First-principles data

CrMn₂Ni in Fm3̄m, #225 / DFT (LDA) (remark: doubtful) / volume: 10.7 A^3/atom
ordered Hf₁.₅Ti₀.₅BiAs in P3m1, #156 / DFT (r2SCAN) / volume: 21.8 A^3/atom
Au₃Cu₄Si in P4/mmm, #123 / DFT (r2SCAN) / volume: 14.1 A^3/atom
Ni3Ti-type Pt₃Ti, (0001) in-plane biaxial strain of -1% / MEAM (force field) / volume: 15.2 A^3/atom; vs experiment: unstrained Pt3Ti (P-3m1): volume = 14.61 Å³/atom (diffraction)
beta′-RuTa, +0.75% [001] uniaxial strain / DFT (r2SCAN) / volume: 15.8 A^3/atom; vs experiment: unstrained RuTa (P4/mmm): volume = 15.79 Å³/atom (diffraction)
C₂₄H₁₅F₆O₈AsS₈ in P1̄, #2 / r2SCAN+D3(BJ) / volume: 11.3 A^3/atom
CuS₂Sc₅Se₆ in R3m, #160, (0001) in-plane biaxial strain of -1% / DFT (r2SCAN) / volume: 23.2 A^3/atom
CdZnTe2 in Pna21, -1.2% uniaxial strain along [001] / PET-OMat-S (machine-learned potential) / volume: 32.6 A^3/atom
W3MoCu2Al10 in P4/mmm, +0.5% biaxial strain in the (001) plane / EAM (force field) / volume: 16.2 A^3/atom
pyrite-type IrSe₂ / DFT (LDA) / volume: 18.3 A^3/atom; vs experiment: IrSe2 (Pnma): volume = 19.35 Å³/atom (diffraction)
Ba₂Ge₆MgN₆O₆ in R3̄, #148 / DFT-PBEsol / volume: 14.7 A^3/atom
BiNaS₂ in R3m, #160, ordered R3m structure with 40% unlike-atom pairs / hybrid DFT (HSE06) / volume: 24.4 A^3/atom
ordered Hg₀.₇₅Zn₀.₂₅S₀.₅Se₀.₅ in Cmm2, #35 / DFT (r2SCAN) / volume: 26.0 A^3/atom
Cl₃H₄NSn in R3, #146 / DFT-PBEsol / volume: 18.5 A^3/atom
C14 Co₂Ta in P6₃/mmc, #194, (0001) in-plane biaxial strain of +0.5% / EAM (force field) / volume: 13.1 A^3/atom; vs experiment: unstrained Co2Ta (Fd-3m): volume = 12.59 Å³/atom (diffraction)
Ba₂Fe₂O₅ in P4/mmm, #123, all spins aligned parallel / DFT (r2SCAN) (remark: doubtful) / volume: 14.3 A^3/atom
Al₂CuNi₃ in P3m1, #156, (112̄0) in-plane biaxial strain of +2.4% / hybrid DFT (HSE06) / volume: 12.3 A^3/atom
Al₂Se₅ in C2/m, #12, at 1.5 GPa / r2SCAN+rVV10 / volume: 23.5 A^3/atom
HfZr3Ni2Ge2Si2 in Cm / DFT (r2SCAN) / volume: 16.2 A^3/atom
IrGa2 in Fm-3m / PET-MAD-S 1.6 (machine-learned potential) / volume: 17.2 A^3/atom; vs experiment: IrGa2 (Cmcm): volume = 15.32 Å³/atom (diffraction)
4H-S₂Sn, at 8 GPa / r2SCAN+D3(BJ) / volume: 19.8 A^3/atom
Ti2TaMoCu2 in P4mm / PET-OMat-S (machine-learned potential) / volume: 15.2 A^3/atom
BrCsO₆Pd in P312, #149, (112̄0) in-plane biaxial strain of +0.75% / DFT-PBEsol / volume: 16.6 A^3/atom
AuTa in P4/mmm, #123 / hybrid DFT (HSE06) / volume: 17.3 A^3/atom